Calculated properties

With DFT (LDA), we obtain for hexagonal RuCo<sub>3</sub> (space group P-6m2) (remark: doubtful: it includes the strain energy of another functional's geometry) an energy of formation of 0.1 eV per atom.
With DFT-r2SCAN, we obtain for hexagonal CuRu<sub>2</sub>Co (space group P-6m2) a density of states within about 0.2 eV of the Fermi level of 0.820 states/eV per atom, a mean Fermi velocity of 4.461 10⁵ m/s, a spin polarisation near the Fermi level of 13.99 % and a largest spin moment on one atom of 1.739 μB.
Calculations on berlinite-type GaPO<sub>4</sub> with PBE+D3(BJ) (remark: doubtful) yield a hole mass (harmonic mean over directions) of 6.832 m_e.
Calculations on Cd3SSeTe (space group Imm2) (+2% biaxial strain in the (001) plane) with r2SCAN+D4 yield a calculated band gap of 1.0 eV.
With DFT-PBEsol, we obtain for orthorhombic Ni<sub>5</sub>CoFeMn (space group Pmm2) (+1% biaxial strain in (001), no Poisson relaxation) a net moment of 1.3 μB per atom.
With DFT-PBEsol, we obtain for NaPb (space group P4/mmm) a volume of 27 Å³ per atom. In experiments on NaPb (I41/acd), the volume is 31.04 Å³/atom (diffraction).
Calculations on a two-dimensional structure of Ga<sub>4</sub>Bi<sub>2</sub>Se<sub>6</sub>Te<sub>3</sub> (in the unit cell of Bi<sub>2</sub>Sb<sub>4</sub>Se<sub>6</sub>Te<sub>3</sub>) with DFT-PBE yield an electron affinity of 5.4 eV.
With optB88-vdW, we obtain for orthorhombic MoW<sub>3</sub>Se<sub>6</sub>Te<sub>2</sub> (space group Pmm2) a hole mass (harmonic mean over directions) of 1.000 m_e.
With DFT-PBEsol, we obtain for rhombohedral Al<sub>4</sub>NiPt<sub>3</sub> (space group R3) ((0001)-plane biaxial strain: -1.2%) a strain normal to the (0001) plane of 1.192 %.
Calculations on tetragonal Sn<sub>2</sub>LaNaO<sub>6</sub> (space group P4/mmm) (at a pressure of 12 GPa) with PBE0 yield a calculated smallest direct gap of 5.163 eV.
Calculations on monoclinic Al<sub>8</sub>As<sub>7</sub>Sb (space group Pm) (ε_[010] = +1.2%, uniaxial) with GFN1-xTB (tight binding) yield a volume of 22 Å³ per atom.
Calculations on hexagonal Co<sub>2</sub>Si (space group P6<sub>3</sub>/mmc) with GFN1-xTB (tight binding) yield a volume of 11 Å³ per atom. When Co2Si (Pnma) is measured, the volume is 10.89 Å³/atom (diffraction).
Calculations on hexagonal CuRh (space group P-6m2) with DFT-PBE yield a density of 10.40 g/cm³, a mean distance to the nearest neighbour of 2.653 Å, a lattice constant a of 2.664 Å, a lattice constant c of 4.324 Å and a mean distance from the Rh site to its 12 nearest neighbours of 2.659 Å.
Calculations on monoclinic Sn<sub>2</sub>SSe<sub>3</sub> (space group C2/m) ((100)-plane biaxial strain: -2%) with PBE+D3(BJ) yield an energy relative to the unstrained cell of 7.802 meV/atom and a mean in-plane stress, positive in tension of -2.598 GPa.
Calculations on monoclinic WTa<sub>3</sub>ZrC<sub>5</sub> (space group Cm) with MACE-MPA-0 (machine-learned potential) yield a shear modulus (Hill average) of 202.9 GPa, a Young's modulus (Hill average) of 514.0 GPa, a Poisson's ratio (Hill average) of 0.267, a longitudinal speed of sound in a polycrystal of 7.047 km/s, a transverse speed of sound in a polycrystal of 3.975 km/s and an elastic Debye temperature of 585.7 K.
Calculations on rhombohedral ZnSiN<sub>2</sub> (space group R-3m) with vdW-DF2 yield an energy of formation of -0.4 eV per atom.
With PET-OMat-S (machine-learned potential), we obtain for tetragonal Co<sub>2</sub>FeMn (space group P4/mmm) an elastic constant C44 of 115.4 GPa, a Poisson's ratio (Hill average) of 0.262, a longitudinal speed of sound in a polycrystal of 5.872 km/s, a transverse speed of sound in a polycrystal of 3.335 km/s and an elastic Debye temperature of 486.0 K.
Calculations on trigonal Zn<sub>2</sub>CdMgS<sub>4</sub> (space group P3m1) (+1.5% strain along the [11-20] axis, no transverse cell relaxation) with PBE0@PBE yield a calculated band gap of 3.3 eV.
With DFT (LDA), we obtain for cubic NaI (space group Pm-3m) (remark: without LO-TO splitting) a top optical phonon of 64 cm⁻¹. As measured, NaI (Fm-3m) has a highest zone-centre phonon of 115 cm⁻¹ (film, far-infrared transmission).
With DFT-r2SCAN, we obtain for monoclinic SnZn<sub>2</sub>GeO<sub>6</sub> (space group C2/m) a shortest distance from Ge to its first shell of neighbours of 1.842 Å and a longest distance from Ge to its first shell of neighbours of 1.976 Å.
With GW (G0W0@LDA), we obtain for rutile-type SiO<sub>2</sub> ([001], [110] shear strain component = +4.5%) a calculated smallest direct gap of 8.209 eV. When unstrained SiO2 (P42/mnm) is measured, the optical gap is 8.75 eV (single crystal, 290 K, optical absorption threshold).
With DFT-PBEsol, we obtain for rhombohedral SnHfCs<sub>4</sub>Cl<sub>12</sub> (space group R-3m) a volume of 31 Å³ per atom.
Calculations on trigonal PbSnCaCl<sub>6</sub> (space group P312) ((0001)-plane biaxial strain: +2.4%) with DFT-PBEsol yield a mean electron mass of 0.69 electron masses.
Calculations on orthorhombic CuNiCo (space group Imm2) ((100)-plane biaxial strain: -1.5%) with DFT-PBEsol yield a longest distance from Cu to its first shell of neighbours of 2.489 Å and a strain normal to the (100) plane of 1.211 %.